We ran DFT (PBEsol) on Zr2In in Cmcm and found that its volume is 21.6 Å^3/atom.
When NaSbSe$_2$ in C2/m is calculated with PET-OMat-S (machine-learned potential), the volume is 26.5 Å^3/atom.
When Pt$_3$Ru$_2$ in R$\bar{3}$m is calculated with r²SCAN+SOC, the volume is 14.6 Å^3/atom.
We ran DFT (r2SCAN) on Ga$_4$Nb$_3$O$_{16}$Ta in C2 and found that its volume is 10.6 Å^3/atom.
We ran hybrid DFT (HSE06) on Ba$_3$Cu$_6$GeSi$_2$ in C2/m and found that its volume is 22.0 Å^3/atom.
When AuGe$_2$In$_3$Yb$_3$ in P$\bar{6}$2m is calculated with DFT (PBEsol), the volume is 22.1 Å^3/atom. As measured, it has a volume of 22.77 Å³/atom (293 K, diffraction).
When AsBaCaPSn in Cmc2$_1$ is calculated with MACE-MPA-0 (machine-learned potential), the volume is 29.8 Å^3/atom.
When Ir$_5$Ti$_6$W in Cmmm is calculated with DFT (r2SCAN), the volume is 14.9 Å^3/atom.
When AlN in Fm-3m is calculated with DFT (PBEsol), the volume is 8.3 Å^3/atom. In the lab, AlN (P63mc) shows a volume of 10.43 Å³/atom (diffraction).
We ran PET-OMat-S (machine-learned potential) on Ag$_3$CuSe$_8$Zn$_2$Zr$_2$ in C2 and found that its volume is 26.0 Å^3/atom.
When Mg$_2$STe in I$\bar{4}$2d is calculated with MS1, the volume is 27.9 Å^3/atom.
We ran EAM (force field) on Co$_3$CuNi$_2$W$_2$ in C2 and found that its volume is 12.7 Å^3/atom.
When CaCu$_3$Ge$_2$O$_{12}$Si$_2$ in C2/m is calculated with DFT (r2SCAN), the volume is 8.9 Å^3/atom.
When Cs$_2$Se$_4$SnZn in I$\bar{4}$2m is calculated with DFT (PBEsol), the volume is 31.1 Å^3/atom.
We ran DFT (r2SCAN) on As$_2$CoRhS$_2$ in P2$_1$ and found that its volume is 15.3 Å^3/atom.
We ran MACE-MPA-0 (machine-learned potential) on Bi$_2$GeRh$_3$ in Cmc2$_1$ and found that its volume is 19.4 Å^3/atom.
We ran hybrid DFT (HSE06) on SrCa3Au2O4Cl2 in Pm and found that its volume is 19.8 Å^3/atom.
When Ni$_8$Zr in I4/mmm is calculated with DFT (PBEsol), the volume is 11.4 Å^3/atom.
When Co$_4$Si$_4$Zr$_3$ in Immm is calculated with MACE-MPA-0 (machine-learned potential), the volume is 14.3 Å^3/atom.
When Al$_3$LaMn in Pm$\bar{3}$m is calculated with WC, the volume is 19.4 Å^3/atom.
We ran PET-OMat-S (machine-learned potential) on Ca2H3Cl in P-3m1 and found that its volume is 14.2 Å^3/atom.
When Al$_5$As$_2$Sb$_3$ in Cm is calculated with DFT (PBEsol), the volume is 26.6 Å^3/atom.
When SrCuSb in P63/mmc is calculated with DFT (PBEsol), the volume is 25.2 Å^3/atom.
When PdPt$_6$V in P4/mmm is calculated with hybrid DFT (HSE06), the volume is 14.7 Å^3/atom.